Formula  Space group  Case  Method  Remark  Volume per atom [Å^3/atom]  expt.
orthorhombic Ca3P2O8  Cmce, no. 64  -  r²SCAN  -  12.7  Ca3P2O8 (R-3m): volume 11.42 Å³/atom (diffraction)
tetragonal ZnAg9  P4/m, no. 83  -  r²SCAN  -  17.0  -
tetragonal MoVF6  P4/mmm, no. 123  67% unlike-species pairs, P4/mmm ordering  GGA-PBEsol  -  15.6  -
K2MnBr4  I4/mmm  -  MACE-MPA-0 (machine-learned potential)  not the ground state  34.3  -
RhCo3Ni2  Amm2  -2.4% biaxial strain in the (001) plane  GGA-PBEsol  -  10.7  -
orthorhombic Ir2Y7Te2  Imm2, no. 44  +1% equibiaxial strain in (010)  r²SCAN  -  27.3  -
tetragonal PbGaKS4  I-4, no. 82  -  SCAN  -  29.4  -
monoclinic ordered Cd0.25Hg0.75Ge0.5Si0.5P2  C2, no. 5  -  PET-OMAD-S (machine-learned potential)  -  21.8  -
SiO2  P21/c  -0.75% biaxial strain in the (100) plane  GGA-PBEsol  -  16.2  unstrained SiO2 (P3221): volume 12.56 Å³/atom (diffraction)
B4BiAsSb2  Amm2  -0.8% biaxial strain in the (001) plane  GGA-PBEsol  -  17.1  -
triclinic C10H22MnN4O16P4  P-1, no. 2  -  rVV10  -  9.4  volume 9.59 Å³/atom (291 K, diffraction)
orthorhombic ordered AgGe0.5Si0.5Te2  Ama2, no. 40  -  MACE-MPA-0 (machine-learned potential)  -  33.2  -
monoclinic Y6C2N  C2/m, no. 12  +1.5% equibiaxial strain in (010)  GGA-PBEsol  -  22.0  -
MoSe2  Pa-3  -  GGA-PBEsol  -  19.8  -
cubic perovskite NbSrO3  Pm-3m, no. 221  -0.8% equibiaxial strain in (111)  TM  -  13.1  unstrained NbSrO3 (Pnma): volume 13.07 Å³/atom (diffraction)
orthorhombic Cu2Rh5  Immm, no. 71  uniaxially strained by +2.4% along [001]  GGA-PBEsol  -  13.1  -